Simulation summary

PbZnS₂ (P6̄m2) by rVV10 => mh* (harmonic average over directions) 1.168 m0
CaS₃ (Pmm2), P = 0.5 GPa by DFT (PBE) (remark: doubtful: the k-mesh, or the interpolation on it, may be too coarse) => V/N 22.0 Å^3/atom
O3Br, sheet by r²SCAN+D3(BJ) => electron affinity 7.21 eV
LuCo₄B (P6/mmm), non-spin-polarized by DFT (PBE) => density of states N(E) averaged over approximately EF ± 0.4 eV 1.393 states/eV per atom
Sb2InP3 (P-6m2), on the lattice of Sb2GaP3 by DFT (PBE) => mean nearest-neighbour (NN) spacing 2.631 Å, mean distance d_avg of the 5 nearest atoms from the In site 2.682 Å
ordered Ge₀.₂₅Si₀.₇₅ (P4̄m2) by DFT (PBEsol) => V/N 20.6 Å^3/atom
2H-GaSb by DFT (PBE) (remark: without LO-TO splitting) => top zone-centre optical mode 213 cm⁻¹ [measured: GaSb (zinc blende, F-43m): highest zone-centre phonon 225.6 cm⁻¹ (Raman scattering)]
GeSi3C3Sn (P3m1) by SCAN => calculated energy band gap 0.00 eV